Calculated properties

- triclinic MnAl₂S₂Se₂ (space group P1, no. 1): TPSS maximum site-projected spin moment 4.285 μB
- tetragonal K₂MoOF₅ (space group I4mm, no. 107): HSE maximum site-projected spin moment 0.531 μB
- monoclinic V₂CdCl₆ (space group C2/m, no. 12): LDA (remark: not the ground state) maximum site-projected spin moment 2.580 μB
- Zn5NiO6 (space group C2/m), +3% shear strain between [100] and [010]: M08-HX maximum site-projected spin moment 1.774 μB
- Ba2IrZnO6 (space group Fm-3m): SCAN+rVV10 (remark: not the ground state) maximum site-projected spin moment 1.503 μB
- orthorhombic CaCrOSe (space group Pmn2₁, no. 31), with the lattice vectors of CaCrOS: HSE maximum site-projected spin moment 2.963 μB
- monoclinic Ca₃FeCu₂O₆ (space group C2/m, no. 12): HSE maximum site-projected spin moment 2.733 μB
- orthorhombic CuSiO₃ (space group Pmma, no. 51), under uniaxial strain of +1.5% in the [010] direction: LDA+U (remark: not the ground state) maximum site-projected spin moment 0.699 μB
- monoclinic FeHCl₆ (space group C2/m, no. 12), under 2 GPa pressure: r2SCAN+SOC maximum site-projected spin moment 2.563 μB, maximum on-site orbital magnetic moment (absolute value) 0.024 μB
- In2TiAlSb2P2 (space group P1): MS1 maximum site-projected spin moment 0.876 μB
- monoclinic Cs₂PuBr₅Cl (space group Cm, no. 8): HSE maximum site-projected spin moment 4.339 μB
- rhombohedral MnO (space group R3m, no. 160): LDA maximum site-projected spin moment 3.834 μB [experiment: MnO (rock-salt, Fm-3m): ordered moment 4.7 μB (for Mn)]
- trigonal CrCdInF₆ (space group P312, no. 149): r2SCAN+SOC maximum site-projected spin moment 2.849 μB, maximum on-site orbital magnetic moment (absolute value) 0.026 μB
- rhombohedral PdNiF₆ (space group R-3, no. 148): mBEEF maximum site-projected spin moment 1.698 μB
- rhombohedral NaFeSe₃ (space group R-3, no. 148): LMBJ maximum site-projected spin moment 2.569 μB
- cubic Mg₃NiO₄ (space group Pm-3m, no. 221), [110] axis strained by +3%, remaining dimensions unchanged: DD-RSH-CAM maximum site-projected spin moment 1.824 μB
- GdScO2 (space group R-3m), at 4 GPa: GGA-PBEsol maximum site-projected spin moment 6.838 μB
- hexagonal GdCuO₂ (space group P6₃/mmc, no. 194), biaxial ε_∥ = -1%, (0001) plane: HSE maximum site-projected spin moment 6.933 μB, elastic strain energy 1.995 meV/atom, half-trace of the in-plane stress tensor (compression negative) -2.008 GPa
- rhombohedral NiZrO₃ (space group R-3, no. 148), biaxial ε_∥ = +1.5%, (10-10) plane: GGA-PBEsol maximum site-projected spin moment 1.562 μB, elastic strain energy 3.296 meV/atom, half-trace of the in-plane stress tensor (compression negative) 3.168 GPa
- monoclinic CaFeOSe (space group P2₁, no. 4): r²SCAN (remark: doubtful: differences from other cells or methods may come from unequal k-meshes, smearings or other settings) maximum site-projected spin moment 3.164 μB [experiment: CaFeOSe (Cmc21): ordered moment 3.52 μB (for Fe, 5 K, powder neutron diffraction)]
- rhombohedral MnHfBr₆ (space group R-3, no. 148): HSE maximum site-projected spin moment 4.679 μB
- trigonal MnGe₂SeTe₂ (space group P3m1, no. 156): r2SCAN+rVV10 (remark: not the ground state) maximum site-projected spin moment 4.493 μB
- orthorhombic MnAlF₅ (space group Immm, no. 71): r²SCAN maximum site-projected spin moment 4.363 μB [experiment: MnAlF5 (phase not stated): ordered moment 4.05 μB (for Mn, 1.2 K)]
- CdMoF6 (space group R-3): GGA-PBEsol maximum site-projected spin moment 1.231 μB
- tetragonal K₂FeGeTe₄ (space group I-42m, no. 121), under uniaxial strain of -0.5% in the [001] direction: r2SCAN+rVV10 maximum site-projected spin moment 3.495 μB, elastic strain energy 0.146 meV/atom, uniaxial stress σ (positive in tension) -0.293 GPa
- monoclinic NiPSe₃ (space group C2/m, no. 12), biaxial ε_∥ = +2.4%, (001) plane: r²SCAN (remark: not the ground state) maximum site-projected spin moment 1.382 μB
- hexagonal Gd₂O₃, biaxial ε_∥ = -3.6%, (10-10) plane: TASK maximum site-projected spin moment 6.744 μB
- beta-TiBr₃, under 3 GPa pressure: optB86b-vdW maximum site-projected spin moment 0.136 μB
- triclinic AuO₂F₆ (space group P-1, no. 2): SCAN+rVV10 maximum site-projected spin moment 0.449 μB
- monoclinic Ba₂V₃O₉ (space group P2₁, no. 4), biaxial ε_∥ = -1%, (001) plane: r2SCAN+rVV10 maximum site-projected spin moment 0.767 μB, elastic strain energy 1.174 meV/atom, half-trace of the in-plane stress tensor (compression negative) -1.292 GPa
- tetragonal KCoO₂ (space group P4/nmm, no. 129), biaxial ε_∥ = +1%, (001) plane: GGA-PBEsol (remark: not the ground state) maximum site-projected spin moment 2.664 μB, elastic strain energy 1.579 meV/atom, half-trace of the in-plane stress tensor (compression negative) 1.774 GPa
- tetragonal GdVO₄ (space group P4/nbm, no. 125): r2SCANh maximum site-projected spin moment 6.961 μB